Simulation summary

crystal	symmetry	case	experiment	theory	remark	result
Zr₂PdAl₃	P6₃/mmc, No. 194	(101̄0) slab, film thickness 4.6 Å	-	DFT (PBEsol)	-	average DOS within approximately ±0.2 eV of the Fermi level 1.081 states/eV per atom
Tl₂HgSnTe₄	I4̄2m, No. 121	-	volume 31.54 Å³/atom (175 K, diffraction)	r2SCAN meta-GGA	-	cell volume per atom 34 Å^3/atom
Sc6MoO12	R-3	Sn substituting for Sc, 1 in 18	-	r2SCAN meta-GGA	-	net spin magnetisation per cell 1 μB; maximum spin magnetic moment on a single atom 0.581 μB
MnFeAl	I4mm	-	-	DFT (PBEsol)	-	polycrystalline longitudinal sound velocity 6.832 km s⁻¹; polycrystalline transverse sound velocity 3.741 km s⁻¹; Debye temperature from elastic constants 556.1 K
TaWS₂Se₂	R3m, No. 160	-	-	r²SCAN+D3(BJ)	-	average DOS within approximately ±0.4 eV of the Fermi level 0.345 states/eV per atom
MgTi2Pd9	P4/mmm	-	-	DFT (PBEsol)	-	average DOS within approximately ±0.4 eV of the Fermi level 0.618 states/eV per atom
HfZrTi2Pd2	I4/mmm	-	-	PET-OMat-S (machine-learned potential)	-	polycrystalline transverse sound velocity 2.329 km s⁻¹; Debye temperature from elastic constants 296.6 K
Fe₅Co₇	P3m1, No. 156	-	-	r2SCAN meta-GGA	doubtful: the result may owe much to the strain of another method's geometry	maximum spin magnetic moment on a single atom 2.672 μB
TiCo2Al5	P2/m	-	-	HSE06 hybrid DFT	-	calculated energy band gap 0.0 eV
CsNa₂Bi	P3̄m1, No. 164	-	-	r2SCAN meta-GGA	-	cell volume per atom 39 Å^3/atom
Bi₃AsTe₃	P2₁/m, No. 11	(010) slab, film thickness 10.8 Å	-	DFT-LDA	doubtful: it includes the strain energy of another functional's geometry	E_surf 0.5 J/m^2
Ni₃B (trinickel boride)	Cmcm, No. 63	(100) slab, film thickness 5.4 Å	-	HSEsol	doubtful: it includes the strain energy of another functional's geometry	E_surf 2.9 J/m^2